C6H5I2N (P212121): theory against experiment

### Volume
| source | value | notes |
|---|---|---|
| r2SCAN+D3(BJ)-ATM | 14.54 Å³/atom | calculated |
| CHGNet 0.3.0+D3(BJ) (machine-learned potential) | 14.18 Å³/atom | calculated |
| r2SCAN+D3(BJ) | 14.39 Å³/atom | calculated |
| rVV10 | 14.11 Å³/atom | calculated |
| measured | 14.58 Å³/atom | 200 K, diffraction |